First-principles data

Compound & Space group & System & Functional & Remark & Result & measured \\
\hline
trigonal MoSnPtS6 & P3m1 & - & rev-vdW-DF2 & - & electronic density of states near the Fermi level (within about 0.2 eV) 0.190 states/eV per atom & - \\
tetragonal LaFeGa5 & P4/mmm & - & LAK & not the ground state; doubtful: it includes the strain energy of another functional's geometry & formation energy -0.18 eV/atom & - \\
CsYHgSe3 & Cmcm & +0.75% uniaxial strain along [010] & GW (G0W0 from HSE06) & - & theoretical direct gap Eg,dir 2.780 eV & unstrained CsYHgSe3 (orthorhombic, Cmcm): band gap 2.54 eV (single crystal, (001) face, measured on (001) crystal face) \\
trigonal Co3Pd2Ge3 & P3m1 & in the Co3Pd2Ni3 lattice & HSE06 hybrid DFT & - & net spin moment 0.59 μ_B/atom & - \\
MoFe3B4 & Cm & - & r2SCAN meta-GGA & - & crystallographic density Dx 7.151 g/cc; nearest-neighbor distance averaged over all atoms 1.991 angstrom; cell length a 8.452 angstrom; length of lattice vector b 5.962 angstrom; unit-cell edge length c 7.054 angstrom; β (conventional cell) 126.7 degrees & - \\
rhombohedral NaBrF2 & R-3m & 15 GPa & HSE06 hybrid DFT & - & theoretical band-gap energy 2.23 eV & - \\
tetragonal WAl8 & I4/mmm & (001) plane strained biaxially by +2%, remaining dimensions unchanged & DFT (PBEsol) & - & electronic density of states near the Fermi level (within about 0.2 eV) 0.495 states/eV per atom; E_strain 8.674 meV per atom; mean in-plane stress σ∥ (positive = tensile) 4.261 GPa & - \\
monoclinic C4H12CuN2O4 & P21/c & - & HSE06+D3 & - & mean atomic volume 8.3 A^3/atom & volume 8.71 Å³/atom (295 K, diffraction) \\
tetragonal MgLaIrGe2 & I-4m2 & uniaxial strain ε = +1.2% along [001] & rMGGAC & - & electronic density of states near the Fermi level (within about 0.2 eV) 0.399 states/eV per atom & - \\
gamma-InSe & R3m & uniaxial strain ε = +1% along [1-100] & r2SCAN+D3(BJ) & - & theoretical band-gap energy 0.75 eV & unstrained InSe (γ, R3m): band gap 1.29 eV \\
ZrTe & F-43m & - & MS2 & - & theoretical band-gap energy 0.00 eV & - \\
cubic CrNi & Pm-3m & - & MACE-MPA-0 (machine-learned potential) & - & mean atomic volume 12.3 A^3/atom & - \\
MnFe5Tl4 & P4/mmm & - & PBEsol+DMFT & - & largest lasting magnetic moment of any d shell in the paramagnetic regime 2.743 Bohr magnetons; largest instantaneous d-electron local moment 3.127 Bohr magnetons & - \\
tetragonal LiLa2AgO2Te2 & P-4m2 & - & r2SCAN meta-GGA & - & hole eff. mass (directional harmonic avg.) 0.465 m_e & - \\
tetragonal Mg3WCu12 & P4/mmm & - & DFT (PBEsol) & - & formation energy 0.11 eV/atom & - \\
Al4BP5 & R3m & - & r2SCAN+SOC & - & me* 0.21 m_e & - \\
orthorhombic Nb3Ta2W3 & Immm & - & HSE06 hybrid DFT & - & electronic density of states near the Fermi level (within about 0.2 eV) 0.668 states/eV per atom & - \\
CsRb2Co3F9 & C2 & - & PBE+U & - & theoretical Eg sampled on the k-grid (possibly larger than the full-zone gap, set to 0 when less than 0.1 eV) 3.00 eV & - \\
hexagonal MgIn2P2 & P63/mmc & - & MS1 & - & electronic density of states near the Fermi level (within about 0.2 eV) 0.041 states/eV per atom & - \\
triclinic C18H10Cl2 & P-1 & 2 GPa & HSE06+D3 & - & cell length a 3.630 angstrom; length of lattice vector b 8.315 angstrom; unit-cell edge length c 19.09 angstrom; crystallographic density Dx 1.733 g/cc; nearest-neighbor distance averaged over all atoms 1.205 angstrom; shortest Cl–neighbor distance in the first coordination shell 1.711 angstrom & C18H10Cl2 (P-1): a = 3.861, b = 8.664, c = 19.686 Å (single crystal, 293 K, single-crystal X-ray diffraction, on the paper's own axes) \\
Hf2Co3Si & P63/mmc & - & r2SCAN meta-GGA & - & electronic density of states near the Fermi level (within about 0.4 eV) 0.751 states/eV per atom; polycrystalline shear modulus in the Voigt-Reuss-Hill approximation 103.2 GPa; Hill Young's modulus EH 265.9 GPa; c11 393.4 GPa; c12 97.05 GPa; c13 129.2 GPa & - \\
Fe9Co2Pd & P4/mmm & - & DFT (PBEsol) & - & formation energy 0.03 eV/atom & - \\
tetragonal TiMo5Ir2 & P-4m2 & [100] axis strained by +4.5%, remaining dimensions unchanged & r2SCAN meta-GGA & - & nearest-neighbor distance averaged over all atoms 2.567 angstrom; shortest Mo–neighbor distance in the first coordination shell 2.461 angstrom; longest Mo bond length in the first coordination shell 3.151 angstrom & - \\
trigonal CsZnBiBr6 & P-31c & - & PET-MAD-S 1.6 (machine-learned potential) & - & mean atomic volume 39.7 A^3/atom & - \\
trigonal Ag7Si2 & P-3m1 & - & DFT (PBEsol) & - & formation energy 0.12 eV/atom & - \\
rutile TiO2 & P42/mnm & - & DFT (PBEsol) & - & mean atomic volume 10.3 A^3/atom & volume 10.39 Å³/atom (300 K, diffraction) \\
tetragonal WRu2Zn & P4/mmm & - & DFT-LDA & - & formation energy -0.06 eV/atom & - \\
orthorhombic MgHgTe2 & Pmn21 & uniaxial strain ε = +1.5% along [010] & r2SCAN meta-GGA & - & hole eff. mass (directional harmonic avg.) 0.238 m_e; E_strain 0.895 meV per atom; uniaxial normal stress (compression negative) 0.555 GPa & - \\
tetragonal PtS & P42/m & - & MS-PBEl & - & theoretical band-gap energy 0.32 eV & PtS (tetragonal, B17, P42/mmc): optical gap 0.8 eV (polycrystal) \\
triclinic C6H2B2Cl2O4 & P-1 & 4 GPa & r2SCAN+D3(BJ) & - & me* 1.30 m_e & - \\
Pb2Sn2S3Te & Pmm2 & -1.2% uniaxial strain along [100] & mBJ & doubtful: so small a gap may close between the k-points & theoretical band-gap energy 0.05 eV & - \\
monoclinic Zr4HfTaMo2C8 & C2/m & - & DFT (PBEsol) & - & electronic density of states near the Fermi level (within about 0.4 eV) 0.335 states/eV per atom & - \\